Simulation summary

compound; symmetry; system; experiment; theory; remark; result
ZrTiSi2; Pmn21, no. 31; -; -; optB88-vdW; -; density of states within about 0.2 eV of the Fermi level 0.305 states/eV per atom
AuAg7; Pmm2, no. 25; -; -; WC; -; density of states within about 0.2 eV of the Fermi level 0.263 states/eV per atom
HgSiNSb; P3m1, no. 156; -; -; hybrid DFT (HSE06); -; calculated band gap 0.0 eV
Ta4C3N; Fmm2, no. 42; +3.38% shear strain between [100] and [010]; -; r2SCAN+rVV10; -; density of states at the Fermi level 0.579 states/eV per atom
MgAl2CGe; P3m1, no. 156; -1.2% uniaxial strain along [0001]; -; DFT (r2SCAN); -; "lattice constant a 3.756 Å; lattice constant c 6.220 Å; density 3.559 g/cm³; mean distance to the nearest neighbour 2.271 Å; shortest distance from Mg to its first shell of neighbours 2.677 Å; longest distance from Mg to its first shell of neighbours 2.920 Å"
Co2PdNiGe4; Pm, no. 6; +1.5% biaxial strain in the (001) plane; -; DFT (PBEsol); -; "lattice constant a 5.478 Å; lattice constant b 3.410 Å; lattice constant c 5.889 Å; density 8.656 g/cm³; mean distance to the nearest neighbour 2.349 Å; shortest distance from Co to its first shell of neighbours 2.273 Å"
CuInS2; R-3m; -; -; DFT (r2SCAN); doubtful; density of states within about 0.2 eV of the Fermi level 0.253 states/eV per atom
delta2-MoN; -; -1% biaxial strain in the (0001) plane; -; DFT (PBEsol); -; strain normal to the (0001) plane 0.568 %
MnGe3Se3Te; P4/mmm, no. 123; -; -; MACE-MPA-0 (machine-learned potential); not the ground state; "elastic constant C44 22.02 GPa; Poisson's ratio (Hill average) 0.271; longitudinal speed of sound in a polycrystal 4.287 km/s; transverse speed of sound in a polycrystal 2.402 km/s; elastic Debye temperature 279.8 K"
Ag3VO4; C2/c; -; -; DFT (r2SCAN); -; hole mass (harmonic mean over directions) 1.261 m_e
GaAlO3; R-3, no. 148; +0.75% biaxial strain in the (0001) plane; GaAlO3 (alloy, R-3c): band gap = 6.45 eV (film, XPS energy-loss onset); HSE06@PBE; -; calculated band gap 5.3 eV
Cd2Zn6S6TeSe; Pm, no. 6; -; -; HSE06@PBE; -; calculated band gap 1.5 eV